PW91 gives rock salt BaS (Fm-3m) (ε_[001] = +1%, uniaxial) a theoretical direct band gap of 2.260 eV. Experiment gives unstrained BaS (NaCl type, Fm-3m) a smallest direct gap of 3.94 eV (single crystal, 2 K, direct gap at X point).
HSE06@PBE gives Zn5CdS5Se (P3m1) (under biaxial strain of +2% in the (11-20) plane) a theoretical direct band gap of 1.942 eV.
HSE06@PBE predicts that CdCl2 (R-3m) (ε_[1-100] = +1.5%, uniaxial) has a theoretical direct band gap of 4.850 eV. In the lab, unstrained CdCl2 (R-3m) shows a band gap of 6.4 eV (single crystal, near-normal-incidence reflectance).
PBE+D3 predicts that AlGa3N4 (Pmm2) has a theoretical direct band gap of 1.820 eV. Measurements on AlGa3N4 (alloy, P63mc) find a band gap of 3.95 eV (film, 106 nm, 300 K, spectroscopic ellipsometry).
DFT-HSE06 predicts that TlSe-type TlS (cell parameters taken from TlSe) has a theoretical direct band gap of 1.572 eV. In the lab, TlS (TlS II, α-NaFeO2 type, R-3m) shows an optical gap of 1.0 eV (298 K, metastable high-pressure phase, measured at ambient pressure; approximate, ±0.1 eV, optical absorption).
mBJ+SOC predicts that SnS (P63mc) has a theoretical direct band gap of 1.057 eV. Experiment gives SnS (orthorhombic, Pnma) a smallest direct gap of 1.3 eV (approximate).
DFT-PBEsol predicts that InAlSb2 (R3m) (at 1 GPa) has a theoretical direct band gap of 0.260 eV.
PBEsol+D3(BJ) gives GeC (P3m1) (under biaxial strain of -4.5% in the (0001) plane) a theoretical direct band gap of 3.313 eV.
r²SCAN+rVV10 gives HfSrO3 (Imma) a theoretical direct band gap of 4.635 eV. Experimentally, HfSrO3 (Pnma) has a band gap of 6.1 eV (film, spectroscopic ellipsometry).
HSE06@PBE gives ordered MoSe0.5Te1.5 (P3m1) a theoretical direct band gap of 1.371 eV.
GW (G0W0 from PBE) gives Ga2InP2As (P3m1) a theoretical direct band gap of 0.637 eV.
HSE06@PBE predicts that BiLaS3 (P3m1) has a theoretical direct band gap of 2.284 eV.